Calculated properties

Bi2Sb2S3Se3, neutral Se vacancy (next to 3 Bi and 2 Sb) in a sheet, 30-atom cell
functional: HSE06
computed maximum bandgap in the neighbourhood of the Fermi energy: 1.126 eV
computed electronic gap between occupied and empty levels: 1.126 eV

BiSb3Se4Te2 (space group Cm), Cl_{Se} (site 2 of 4), site fraction 1/12
functional: LDA
computed maximum bandgap in the neighbourhood of the Fermi energy: 0.239 eV
computed electronic gap between occupied and empty levels: 0.000 eV

KLaIn2Cl6 (space group R3), Br substituting for Cl (site 2 of 2), 1 in 18
functional: MN15
computed maximum bandgap in the neighbourhood of the Fermi energy: 5.491 eV
computed electronic gap between occupied and empty levels: 5.491 eV

zirconium vanadium oxide (ZrVO4) (space group C2/m)
functional: HSE06
computed maximum bandgap in the neighbourhood of the Fermi energy: 3.040 eV
computed electronic gap between occupied and empty levels: 3.040 eV
maximum site-projected spin moment: 0.792 μB

francium potassium niobium oxide (FrK2NbO4) (space group I-42m), neutral Fr_{i}, 32-atom supercell
functional: HSE06
computed maximum bandgap in the neighbourhood of the Fermi energy: 4.836 eV
computed electronic gap between occupied and empty levels: 0.000 eV

lithium iron oxide (LiFeO3) (space group R-3)
functional: r2SCAN
computed maximum bandgap in the neighbourhood of the Fermi energy: 1.528 eV
computed electronic gap between occupied and empty levels: 1.528 eV

orthorhombic MgGeN2, Cd_{Mg}, x_Cd = 25%
functional: HSE06
computed maximum bandgap in the neighbourhood of the Fermi energy: 3.389 eV
computed electronic gap between occupied and empty levels: 3.389 eV
lab value: MgGeN2 (Pna21): band gap = 4.28 eV (film, optical transmittance)

Ag3PSe4 (space group Pmn21), Sn_{Ag} (site 1 of 2), x_Sn = 8.33%
functional: r2SCAN
computed maximum bandgap in the neighbourhood of the Fermi energy: 0.465 eV
computed electronic gap between occupied and empty levels: 0.000 eV

magnesium tin oxide (MgSnO2) (space group Aem2)
functional: HISS
computed maximum bandgap in the neighbourhood of the Fermi energy: 2.648 eV
computed electronic gap between occupied and empty levels: 2.648 eV

copper chromium sulfide (Cu2CrS4), neutral Cu_{S} in a sheet, 28-atom supercell
functional: N12-SX
remark: doubtful
computed maximum bandgap in the neighbourhood of the Fermi energy: 1.019 eV
computed electronic gap between occupied and empty levels: 1.019 eV

copper manganese tungsten selenide (Cu6MnWSe8) (space group P-4m2)
functional: HSE06
computed maximum bandgap in the neighbourhood of the Fermi energy: 0.233 eV
computed electronic gap between occupied and empty levels: 0.000 eV
maximum site-projected spin moment: 3.906 μB

cadmium mercury zinc sulfide (Cd2HgZnS4) (space group Pmm2)
functional: HISS+SOC
computed maximum bandgap in the neighbourhood of the Fermi energy: 2.158 eV
computed electronic gap between occupied and empty levels: 2.158 eV